Simulation summary

When hexagonal zinc monosulfide (-2.4% biaxial strain parallel to (112̄0)) is calculated with DFT (PBE), the total (electronic + ionic) dielectric constant is 9. Experiment gives unstrained ZnS (F-43m) a static permittivity of 8.9 (300 K, oscillator fit to infrared reflectivity).
We ran DFT (PBEsol) on ordered Mg₀.₅Cd₀.₅S (R3m, #160) (-3% biaxial strain parallel to (101̄0)) and found that its total (electronic + ionic) dielectric constant is 8.
When wurtzite zinc monoselenide (P6₃mc, #186) is calculated with DFT (PBEsol) (remark: doubtful), the total (electronic + ionic) dielectric constant is 10. When ZnSe (F-43m) is measured, the static permittivity is 9.2 (300 K).
We ran DFT (PBEsol) on HfSnS₂Se₂ (C2, #5) (remark: doubtful) and found that its total (electronic + ionic) dielectric constant is 11.
We ran DFT (PBE) on ordered Mg₀.₅Zn₀.₅O (R3m, #160) (+1% biaxial strain parallel to (0001)) and found that its total (electronic + ionic) dielectric constant is 8.
We ran PBE+D3(BJ) on ordered W₀.₅Mo₀.₅S₂ (P6̄m2, #187) ((0001) biaxial strain, ε∥ = +2.4%, ε⊥ = 0) (remark: doubtful) and found that its total (electronic + ionic) dielectric constant is 12.
When In₂GaAlP₄ (Cm, #8) (-2% biaxial strain parallel to (001)) is calculated with r2SCAN meta-GGA, the total (electronic + ionic) dielectric constant is 11.
When layered hexagonal AlN (P63/mmc) is calculated with DFT (PBE) (remark: doubtful), the total (electronic + ionic) dielectric constant is 23. When AlN (2H, P63mc) is measured, the static permittivity is 8.5.
When AlGaB₂N₄ (P4̄2m, #111) is calculated with DFT (PBEsol), the total (electronic + ionic) dielectric constant is 10.
We ran DFT (PBE) on titanium(IV) oxide (TiO₂) (P6₂22, #180) (+2% biaxial strain parallel to (101̄0)) and found that its total (electronic + ionic) dielectric constant is 9. When unstrained TiO2 (rutile, P42/mnm) is measured, the static permittivity is 104.
We ran PBE+D3(BJ) on BiYO₂Te (I4mm, #107) ([100] axis strained uniaxially by +1.6%) and found that its total (electronic + ionic) dielectric constant is 54.
When antifluorite sodium monoxide ([111] axis strained uniaxially by +1.2%) is calculated with DFT (PBE), the total (electronic + ionic) dielectric constant is 8. Experimentally, unstrained Na2O (Fm-3m) has a static permittivity of 15 (at 450 MHz).
When wurtzite GaN (P63mc) (-1.5% uniaxial strain along [0001]) is calculated with DFT (PBEsol), the total (electronic + ionic) dielectric constant is 10. In the lab, unstrained GaN (wurtzite, P63mc) shows a static permittivity of 9.
When ordered SnSe₁.₂₅S₀.₇₅ (Cm, #8) ([001] axis strained uniaxially by +4.5%) is calculated with PBE+D3(BJ) (remark: doubtful), the total (electronic + ionic) dielectric constant is 17.
We ran PBE+D3 on BN (F-43m) and found that its total (electronic + ionic) dielectric constant is 7. As measured, it has a static permittivity of 7.1 (300 K, infrared reflectivity).
When wurtzite CdS (P63mc) (at 2 GPa) is calculated with DFT (PBEsol) (remark: doubtful), the total (electronic + ionic) dielectric constant is 9. In the lab, CdS (P63mc) at ambient pressure shows a static permittivity of 9.12.
We ran r2SCAN+D3(BJ)-ATM on tungsten(IV) sulfide (WS₂) (P6₃/mmc, #194) (+3% biaxial strain parallel to (0001)) and found that its total (electronic + ionic) dielectric constant is 11.
We ran DFT (PBEsol) on Sc₂InAlO₆ (R3, #146) (at 2 GPa) and found that its total (electronic + ionic) dielectric constant is 16.
When t-zirconium(IV) oxide (-2.4% biaxial strain parallel to (110)) is calculated with DFT (PBE), the total (electronic + ionic) dielectric constant is 51. Experimentally, unstrained ZrO2 (tetragonal, P42/nmc) has a static permittivity of 26 (ceramic, 298 K, at 100 kHz).
We ran DFT (PBE) on aluminum(III) oxide (Al₂O₃) (Pnnm, #58) (at 4 GPa) and found that its total (electronic + ionic) dielectric constant is 9. When Al2O3 (phase not stated) at ambient pressure is measured, the static permittivity is 9.5 (ceramic, at 1 MHz).
When ordered Mg₀.₅Cd₀.₅Se (I4̄2d, #122) is calculated with DFT (PBEsol), the total (electronic + ionic) dielectric constant is 9.
We ran DFT (PBEsol) on Mg₃PAs (Pmm2, #25) (+3% biaxial strain parallel to (001)) (remark: doubtful) and found that its total (electronic + ionic) dielectric constant is 14.
When wurtzite GaP (P63mc) (+1% uniaxial strain along [11-20], other dimensions held) is calculated with DFT (PBEsol) (remark: doubtful), the total (electronic + ionic) dielectric constant is 12. In the lab, unstrained GaP (zincblende, F-43m) shows a static permittivity of 11.1 (298 K).
We ran DFT (PBEsol) on ScInAlN₃ (P3m1, #156) (in the ScInGaN₃ lattice) and found that its total (electronic + ionic) dielectric constant is 40.